First-principles data

* Pt2CoAl4 (P4/mmm, #123): DFT (LDA) electronic density of states near the Fermi level (within about 0.2 eV) 0.550 states/eV per atom, spin polarization ratio near the Fermi energy -16.76 %, maximum atom-resolved spin moment 0.575 μ_B
* Tl (Im-3m): DFT (LDA) electronic density of states near the Fermi level (within about 0.2 eV) 0.423 states/eV per atom, Fermi velocity averaged over the Fermi surface 13.45 10⁵ m/s, isotropic shear modulus μ (Hill approximation) 7.76 GPa, E_VRH 21.98 GPa, C11 48.41 GPa, C12 41.71 GPa; vs experiment: C11 43 GPa (at 523 K, by inelastic neutron scattering), C12 39 GPa (at 523 K, by inelastic neutron scattering); Tl (P63/mmc): shear modulus 2.67 GPa, Young's modulus 8 GPa (298 K)
* Fe2PtCo3Ir2 (Pmmm), on the lattice of Fe2PtPd3Ir2: DFT-PBEsol electronic density of states near the Fermi level (within about 0.2 eV) 1.415 states/eV per atom, spin polarization ratio near the Fermi energy -18.88 %, maximum atom-resolved spin moment 2.888 μ_B, E_MCA (positive: easy axis, negative: easy plane) 0.817 meV atom⁻¹, volumetric magnetocrystalline anisotropy Kmc (positive for easy axis, negative for easy plane) 9.456 MJ/m³, orbital part of the moment on the most strongly magnetic element 0.092 μ_B
* AgAlSe2 (R3m, #160): DFT-HSE06 electronic density of states near the Fermi level (within about 0.2 eV) 0.042 states/eV per atom
* Ir8Ni (I4/mmm, #139), +1.5% uniaxial strain along [100]: DFT-PBEsol electronic density of states near the Fermi level (within about 0.2 eV) 1.077 states/eV per atom, energy relative to the unstrained structure 5.032 meV atom⁻¹, longitudinal stress in uniaxial tension (+) or compression (−) 7.538 GPa
* Pt4Te (P-421c, #114): LAK (remark: doubtful: the average over energy may be far from the value at the Fermi level itself, and can even change the other way) electronic density of states near the Fermi level (within about 0.2 eV) 0.481 states/eV per atom
* MnGeN2 (P63/mmc, #194): rMS-RPBEl electronic density of states near the Fermi level (within about 0.2 eV) 0.293 states/eV per atom, spin polarization ratio near the Fermi energy -2.62 %, maximum atom-resolved spin moment 2.763 μ_B; vs experiment: MnGeN2 (phase not stated): ordered moment 4.8 μB (for Mn, 4.2 K)
* BaMg2AgSi (I4mm, #107), +2% biaxial strain in the (001) plane: DFT-r2SCAN (remark: doubtful: the average over energy may be far from the value at the Fermi level itself, and can even change the other way) electronic density of states near the Fermi level (within about 0.2 eV) 0.423 states/eV per atom
* V3Ru3Ga2 (R3m, #160): DFT-PBEsol (remark: doubtful: the average over energy may be far from the value at the Fermi level itself, and can even change the other way) electronic density of states near the Fermi level (within about 0.2 eV) 0.649 states/eV per atom
* HfTaSe4 (P-3m1): DFT-r2SCAN electronic density of states near the Fermi level (within about 0.2 eV) 0.389 states/eV per atom
* AgCo7 (P-6m2): DFT-HSE06 (remark: doubtful: the cell isn't fully relaxed) electronic density of states near the Fermi level (within about 0.2 eV) 0.226 states/eV per atom, spin polarization ratio near the Fermi energy 3.31 %, maximum atom-resolved spin moment 2.286 μ_B
* FeCoAl2 (P4/mmm, #123): PBEsol+SOC electronic density of states near the Fermi level (within about 0.2 eV) 0.730 states/eV per atom, maximum atom-resolved spin moment 0.604 μ_B, maximum absolute local orbital moment 0.034 μ_B
* Mo4W5 (P-3m1): MS-B86bl electronic density of states near the Fermi level (within about 0.2 eV) 0.502 states/eV per atom
* CuIn2Bi (R3m, #160), -1.2% biaxial strain in the (0001) plane: r2SCAN-L electronic density of states near the Fermi level (within about 0.2 eV) 0.441 states/eV per atom, Fermi velocity averaged over the Fermi surface 8.741 10⁵ m/s
* Mn8Ge (I4/mmm), +1.6% biaxial strain in the (001) plane: WC electronic density of states near the Fermi level (within about 0.2 eV) 1.196 states/eV per atom
* RuIrNi3Al5 (P4mm, #99): DFT (LDA) electronic density of states near the Fermi level (within about 0.2 eV) 0.437 states/eV per atom
* MnB (Cmcm, #63), +0.8% biaxial strain in the (010) plane: DFT (LDA) electronic density of states near the Fermi level (within about 0.2 eV) 0.473 states/eV per atom, Fermi velocity averaged over the Fermi surface 3.011 10⁵ m/s, spin polarization ratio near the Fermi energy 5.75 %
* Ti3NbC2N2 (R3m), -1.5% uniaxial strain along [11-20]: DFT-HSE06 electronic density of states near the Fermi level (within about 0.2 eV) 0.283 states/eV per atom, energy relative to the unstrained structure 3.478 meV atom⁻¹, longitudinal stress in uniaxial tension (+) or compression (−) -7.666 GPa
* LaAu2ZnSb (P4/nmm): mBEEF (remark: doubtful) electronic density of states near the Fermi level (within about 0.2 eV) 0.336 states/eV per atom
* Ni3P2 (P-4m2, #115), +3% uniaxial strain along [100], other dimensions held: r2SCAN+rVV10 electronic density of states near the Fermi level (within about 0.2 eV) 0.741 states/eV per atom, energy relative to the unstrained structure 7.176 meV atom⁻¹, longitudinal stress in uniaxial tension (+) or compression (−) 6.137 GPa
* MoCoSi (F-43m, #216): DFT-HSE06 electronic density of states near the Fermi level (within about 0.2 eV) 0.567 states/eV per atom, spin polarization ratio near the Fermi energy 93.01 %, isotropic shear modulus μ (Hill approximation) 94.56 GPa, E_VRH 249.3 GPa, maximum atom-resolved spin moment 0.764 μ_B, relative energy E_rel (reference: Pnma structure) 293.9 meV atom⁻¹
* TiIrRhAl (I-4m2): r2SCAN+SOC electronic density of states near the Fermi level (within about 0.2 eV) 0.259 states/eV per atom, Fermi velocity averaged over the Fermi surface 6.347 10⁵ m/s
* hexagonal close-packed Al: r2SCAN-L electronic density of states near the Fermi level (within about 0.2 eV) 0.415 states/eV per atom, Fermi velocity averaged over the Fermi surface 14.28 10⁵ m/s
* Cs2CaCu2S4 (C2/m, #12): DFT-PBEsol electronic density of states near the Fermi level (within about 0.2 eV) 0.758 states/eV per atom, isotropic shear modulus μ (Hill approximation) 17.74 GPa, E_VRH 44.76 GPa, Hill-averaged Poisson ratio 0.262, polycrystalline longitudinal sound velocity 3.607 km s⁻¹, vt (polycrystal) 2.050 km s⁻¹